Computed values

Within r²SCAN, MoV3C4 (Pmm2) is found to have a density of 5.274 g/cm³, a mean distance to the nearest neighbour of 1.956 Å, a lattice constant a of 3.209 Å, a lattice constant b of 6.414 Å, a lattice constant c of 4.540 Å and a mean distance from the Mo site to its 4 nearest neighbours of 2.002 Å.

Within r²SCAN, Mg2Ge2P3Sb (C2) is found to have a density of 3.524 g/cm³, a mean distance to the nearest neighbour of 2.421 Å, a lattice constant a of 12.35 Å, a lattice constant b of 5.876 Å, a lattice constant c of 5.985 Å and a β of the conventional cell of 117.5 °.

CsLiPdF6 (P312) was studied in r²SCAN, where its density equals 3.809 g/cm³, its mean distance to the nearest neighbour equals 2.048 Å, its lattice constant a equals 5.225 Å, its lattice constant c equals 6.644 Å and its mean distance from the Cs site to its 6 nearest neighbours equals 2.944 Å.

SrZrAs2O8 (C2/m) was studied in r²SCAN, where its density equals 4.216 g/cm³, its mean distance to the nearest neighbour equals 1.782 Å, its lattice constant a equals 8.452 Å, its lattice constant b equals 5.604 Å, its lattice constant c equals 7.600 Å and its β of the conventional cell equals 92.17 °.

Ti3Hf (P63/mmc) was studied in r²SCAN, where its density equals 7.192 g/cm³, its mean distance to the nearest neighbour equals 2.919 Å, its lattice constant a equals 6.028 Å, its lattice constant c equals 4.726 Å and its mean distance from Hf to its 12 nearest neighbours equals 2.991 Å.

PdAl4Si (R-3m) was studied in r²SCAN, where its density equals 3.839 g/cm³, its mean distance to the nearest neighbour equals 2.516 Å, its lattice constant a equals 4.225 Å, its lattice constant c equals 20.35 Å and its mean distance from the Pd site to its 8 nearest neighbours equals 2.527 Å.

Within r²SCAN, LiScAuAl (F-43m) is found to have a density of 6.986 g/cm³, a mean distance to the nearest neighbour of 2.772 Å, a lattice constant a of 6.401 Å and a mean distance from the Al site to its 8 nearest neighbours of 2.772 Å.

Within r²SCAN, Nb3In (Cmcm) is found to have a density of 8.718 g/cm³, a mean distance to the nearest neighbour of 2.819 Å, a lattice constant a of 6.374 Å, a lattice constant b of 9.781 Å, a lattice constant c of 4.809 Å and a shortest distance from In to another atom of 2.863 Å.

Hf2Ga (I4/mcm) was studied in r²SCAN, where its density equals 12.06 g/cm³, its mean distance to the nearest neighbour equals 2.778 Å, its lattice constant a equals 6.688 Å, its lattice constant c equals 5.254 Å and its mean distance from the Ga site to its 10 nearest neighbours equals 2.808 Å. As measured, it has a = 6.69, c = 5.294 Å (diffraction).

Ba2SrTl3S3Cl3 (Cm) was studied in r²SCAN+rVV10, where its density equals 5.059 g/cm³, its mean distance to the nearest neighbour equals 2.992 Å, its lattice constant a equals 7.632 Å, its lattice constant b equals 13.21 Å, its lattice constant c equals 8.084 Å and its β of the conventional cell equals 108.4 °.

Within GGA-PBEsol, Ti4SiN3 (R-3m) is found to have a density of 5.031 g/cm³, a mean distance to the nearest neighbour of 2.150 Å, a lattice constant a of 2.964 Å, a lattice constant c of 34.05 Å and a mean distance from the Si site to its 6 nearest neighbours of 2.710 Å.

Within r²SCAN+rVV10, TiSO (P21212) is found to have a density of 3.824 g/cm³, a mean distance to the nearest neighbour of 2.034 Å, a lattice constant a of 5.146 Å, a lattice constant b of 5.343 Å, a lattice constant c of 6.061 Å and a mean distance from the Ti site to its first shell of neighbours of 1.975 Å.

Within r²SCAN, FrScSe2 (R-3m) is found to have a density of 5.871 g/cm³, a mean distance to the nearest neighbour of 2.975 Å, a lattice constant a of 4.064 Å, a lattice constant c of 25.26 Å and a mean distance from the Sc site to its 6 nearest neighbours of 2.760 Å.

Within r²SCAN, SrAg (R-3m) is found to have a density of 4.422 g/cm³, a mean distance to the nearest neighbour of 3.040 Å, a lattice constant a of 4.706 Å, a lattice constant c of 22.96 Å and a mean distance from the Ag site to its 3 nearest neighbours of 2.718 Å. Experimentally, SrAg (orthorhombic, Pnma) has a density of 5.13 g/cm³ (X-ray diffraction).

Ni5PtB6 (Cm) was studied in r²SCAN, where its density equals 8.328 g/cm³, its mean distance to the nearest neighbour equals 1.911 Å, its lattice constant a equals 4.853 Å, its lattice constant b equals 8.405 Å, its lattice constant c equals 5.646 Å and its β of the conventional cell equals 106.6 °.

Within GGA-PBEsol, Ti3Mo3N4 (P4mm) is found to have a density of 7.496 g/cm³, a mean distance to the nearest neighbour of 2.074 Å, a lattice constant a of 2.952 Å, a lattice constant c of 12.40 Å and a mean distance from the Ti site to its 5 nearest neighbours of 2.086 Å.